DFT results

Compound  Space group  System  Functional  Remark  Result  experimental value
Mo$_2$TlO$_2$Cl$_7$  P-1, #2  -  DFT (PBEsol)  -  lattice constant a 6.955 Å; lattice constant b 9.230 Å; lattice constant c 9.958 Å  -
WYN$_3$  Pm, #6  Si$_\text{N}$ center (site 2 of 3), 1 in every 21 substituted  DFT (r2SCAN)  -  lattice constant a 4.030 Å; lattice constant b 3.655 Å; lattice constant c 5.488 Å; mean distance from the doped site to its nearest neighbour 1.782 Å; change in volume per atom -0.327 %  -
B$_2$NP  R3m, #160  -  DFT (r2SCAN)  -  lattice constant a 2.915 Å; lattice constant c 28.54 Å; density 3.159 g/cm³; mean distance to the nearest neighbour 1.688 Å; shortest distance between two atoms 1.537 Å  -
perovskite SrHfS3  Pnma  -  hybrid DFT (HSE06)  -  lattice constant a 7.082 Å; lattice constant b 9.746 Å; lattice constant c 6.744 Å; density 5.170 g/cm³; mean distance to the nearest neighbour 2.617 Å; shortest distance between two atoms 2.522 Å  a = 7.05, b = 9.72, c = 6.72 Å (quoted experimental cell, on the paper's own axes)
AgAu$_4$Ba$_2$Si$_3$  C222, #21  As$_\text{Si}$ center (5-fold site), 1 in every 9 substituted  DFT (r2SCAN)  -  lattice constant a 6.535 Å; lattice constant b 6.537 Å; lattice constant c 10.41 Å; mean distance from the doped site to its 5 nearest neighbours 2.922 Å; change in volume per atom 1.171 %  -
VNb$_4$Ta$_2$N$_7$  P-6m2, #187  -  DFT (r2SCAN)  -  lattice constant a 2.924 Å; lattice constant c 19.91 Å  -
ZnHgC$_4$N$_4$S$_4$  P1, #1  -  DFT (r2SCAN)  doubtful  lattice constant a 4.591 Å  -
AuLaO$_3$  P2$_1$/m, #11  -  hybrid DFT (HSE06)  -  lattice constant a 3.979 Å; lattice constant b 6.587 Å; lattice constant c 6.181 Å  -